Calculated properties

Ag1 Cd1 Pu1 [P-6m2] by r²SCAN -> volume per atom 22 Å³/atom
Rb2 S7 Sr1 U2 [I4/mmm] by r²SCAN+rVV10 -> volume per atom 30 Å³/atom
Ba1 Tl4 [C2/m] by r²SCAN -> volume per atom 32 Å³/atom; vs experiment: volume 30.98 Å³/atom (293 K, diffraction)
Ag6 In1 Mg5 [Immm] by r²SCAN -> volume per atom 18 Å³/atom
Ga3 Ni1 Ti4 [Pmm2] by r²SCAN -> volume per atom 15 Å³/atom
Mg2NiAg [P4/mmm] by r²SCAN -> volume per atom 16 Å³/atom
Ag3Ga2Al4 [P-1] by r²SCAN -> volume per atom 17 Å³/atom
Hf1 Mg1 Pd4 Zn2 [P4/mmm] by r²SCAN -> volume per atom 15 Å³/atom
Ca4 In1 Si3 [Pmm2] by r²SCAN -> volume per atom 26 Å³/atom
C10H11Cl2NO2 [Pc] by r²SCAN+rVV10 -> volume per atom 10 Å³/atom
Ag1 Al2 Au5 [Immm] by r²SCAN -> volume per atom 17 Å³/atom
K2GaAlF6 [R-3] by r²SCAN -> volume per atom 15 Å³/atom
La3CuGa3 [C2/m] by r²SCAN -> volume per atom 25 Å³/atom
Cu1 Hf6 P2 [P-62m] by r²SCAN -> volume per atom 18 Å³/atom
Al1 N1 Sc1 Ti2 [P4/mmm] by r²SCAN -> volume per atom 15 Å³/atom
Br4 Ga1 In1 K2 [P2/m] by r²SCAN+rVV10 -> volume per atom 34 Å³/atom